First-principles data

When ordered Hg0.2Zn0.8S0.6Se0.4 (space group R3m) is calculated with GGA-PBE, the formation enthalpy is -0.6 eV atom⁻¹.

We ran PET-OMAD-S (machine-learned potential) on ordered ZnS0.25Se0.5Te0.25 (space group Amm2) and found that its G_VRH is 26.59 GPa, its E_VRH is 69.57 GPa, its Poisson's ratio (Voigt–Reuss–Hill average) is 0.308, its polycrystalline longitudinal sound velocity is 4.275 km/s, its polycrystalline transverse sound velocity is 2.252 km/s and its Debye temperature from elastic constants is 263.9 K.

We ran Stillinger-Weber (force field) on zinc-blende gallium nitride ((001) plane strained biaxially by +3%) and found that its atomic volume is 12 Å³/atom. In experiments on unstrained GaN (P63mc), the volume is 11.52 Å³/atom (diffraction).

We ran GFN1-xTB (tight binding) on Ga2In2N3As (space group Pmm2) ((100) plane strained biaxially by +1%) and found that its atomic volume is 17 Å³/atom.

We ran GFN1-xTB (tight binding) on Ge3C (space group P3m1) and found that its G_VRH is 36.38 GPa, its E_VRH is 96.75 GPa, its single-crystal elastic constant C11 is 136.0 GPa, its single-crystal elastic constant C12 is 76.87 GPa, its single-crystal elastic constant C13 is 58.61 GPa and its single-crystal elastic constant C33 is 195.9 GPa.

When OsHfSi (space group P-62m) (uniaxially strained by +1.2% along [11-20]) is calculated with r²SCAN, the a-axis length is 6.612 Å, the unit-cell parameter c is 3.699 Å, the mass density is 14.02 g cm⁻³, the mean NN distance is 2.567 Å, the shortest bond length from Si to its first coordination sphere is 2.465 Å and the largest Si–ligand distance in the first coordination shell is 2.761 Å.

When TiPbSr2O6 (space group P4/mmm) is calculated with TPSS, the atomic volume is 14 Å³/atom.

When In4AlAs5 (space group R3m) (on the lattice of In4AlP5) is calculated with GGA-PBEsol, the mean NN distance is 2.490 Å and the As-site bond length averaged over the 4 nearest neighbours is 2.512 Å.

We ran r²SCAN on Cu3AsSe4 (space group I-42m) and found that its average DOS within approximately ±0.2 eV of the Fermi level is 0.283 states/eV per atom.

When Ga2Fe9Si (space group I4/mmm) is calculated with GGA-PBE, the average DOS within approximately ±0.4 eV of the Fermi level is 0.907 states/eV per atom, the spin polarization around the Fermi energy is -28.22 % and the highest spin magnetic moment among all atomic sites is 2.473 μ_B.

When Sn3STe2 (space group P-3m1) (uniaxially strained by -1% along [0001]) is calculated with GGA-PBEsol, the average transverse strain is 0.336 %.

We ran HSEsol on WSi3O8 (space group C2) and found that its calculated bandgap energy is 2.7 eV.

We ran GGA-PBEsol on ordered CuGa0.5Al0.5Te2 (space group I-4) and found that its a-axis length is 5.995 Å, its unit-cell parameter c is 11.96 Å, its mass density is 5.673 g cm⁻³, its mean NN distance is 2.571 Å, its shortest bond length from Te to its first coordination sphere is 2.547 Å and its largest Te–ligand distance in the first coordination shell is 2.643 Å.

When gallium antimonide (GaSb) is calculated with GGA-PBE, the incompressibility is 46 GPa. Experiment gives it a bulk modulus of 57 GPa (zincblende).

We ran GGA-PBE on TaNbN2 (space group P-6m2) (+3.6% uniaxial strain along [1-100], other dimensions held) and found that its mean NN distance is 2.247 Å, its shortest bond length from N to its first coordination sphere is 2.244 Å and its largest N–ligand distance in the first coordination shell is 2.288 Å.

We ran r²SCAN on Zn2SrSb2 (space group P-3m1) and found that its atomic volume is 27 Å³/atom. As measured, it has a volume of 27.06 Å³/atom (diffraction).